DFT results

[MACE-MPA-0 (machine-learned potential)] CaEuFe4Si4 (Cmmm), -1% (010) biaxial strain: V/N = 15 Å³/atom
[rigid-ion Morse (force field)] BaSrTi2O6 (Pmm2) (remark: doubtful): V/N = 12 Å³/atom
[DFT-r2SCAN] Au2NiIn (I4/mmm): V/N = 16 Å³/atom
[SevenNet-0 (machine-learned potential)] B6PBi3Sb2 (P3m1): V/N = 19 Å³/atom
[DFT-HSE06] IrRh7 (Fm-3m): V/N = 14 Å³/atom
[DFT-PBEsol] antiperovskite Ca3SnO (Pm-3m): V/N = 22 Å³/atom [measured: volume = 22.59 Å³/atom (diffraction)]
[DFT-r2SCAN] Ni4Ga3Ge (R3): V/N = 12 Å³/atom
[DFT-PBEsol] MgPtGa (P6_3/mmc): V/N = 16 Å³/atom